Computed values

formula, symmetry, measured, theory, average volume per atom [Å^3/atom]
cubic SrNbO3, -, SrNbO3 (Pnma): volume 13.07 Å³/atom (diffraction), MACE-MPA-0 (machine-learned potential), 13.6
ordered ZrIn0.5Al0.5, "Cmmm, orthorhombic", -, OFR2, 20.2